Calculated properties

Calculations on As5 Ga1 In6 N2 (R3m, rhombohedral) with PET-OMat-S (machine-learned potential) yield a volume of 24.7 Å³ per atom.

Calculations on Hf1 In3 N4 (Pm3̄m, cubic) with DFT (r2SCAN) yield a volume of 12.8 Å³ per atom.

Calculations on O2 Te1 (P4₂/mbc, tetragonal) with CHGNet 0.3.0+D3(BJ) (machine-learned potential) (remark: doubtful: it relaxed to a cell whose proportions differ from the given one's by over 8%) yield a volume of 14.7 Å³ per atom. When O2 Te1 (P41212) is measured, the volume is 14.70 Å³/atom (diffraction).

Calculations on Au4 Ba1 Pt1 (Cmmm, orthorhombic) (at 4 GPa) with DFT-PBEsol yield a volume of 20.2 Å³ per atom.

With GFN1-xTB (tight binding), we obtain for ordered GaP₀.₈Sb₀.₂ (R3m, rhombohedral) a volume of 23.7 Å³ per atom.

With BEEF-vdW, we obtain for orpiment (As₂S₃) (remark: doubtful: it relaxed to a cell whose proportions differ from the given one's by over 8%) a volume of 28.0 Å³ per atom. In experiments on it, the volume is 23.38 Å³/atom (diffraction).

With MACE-MPA-0 (machine-learned potential), we obtain for Li3 P1 Se4 (Pmn2₁, orthorhombic) (at 3 GPa) a volume of 21.7 Å³ per atom.

With optPBE-vdW, we obtain for Au8 Hf1 Sc1 Zn2 (P1̄, triclinic) (at 4.5 GPa) a volume of 17.5 Å³ per atom.

Calculations on GaAl2N3 (P4/nmm) with PET-OMat-S+D3(BJ) (machine-learned potential) yield a volume of 8.7 Å³ per atom.

Calculations on ordered Sn₀.₁₂₅Ge₀.₂₅Si₀.₆₂₅ (P4̄2m, tetragonal) with SG4 yield a volume of 22.0 Å³ per atom.

Calculations on MnIn (P6/mmm) with SevenNet-0 (machine-learned potential) yield a volume of 19.8 Å³ per atom.

With HSEsol, we obtain for LaPdGa2Si (Imm2) a volume of 18.4 Å³ per atom.